crystal	symmetry	lab value	functional	atomic volume [A^3/atom]
Ge3 Sn1 Te4	Cmmm	-	SevenNet-0 (machine-learned potential)	28.5
Hf1 Pt1 Si1	F-43m	Hf1 Pt1 Si1 (Pnma): volume 15.91 Å³/atom (diffraction)	PET-MAD-S 1.6+D3(BJ) (machine-learned potential)	18.4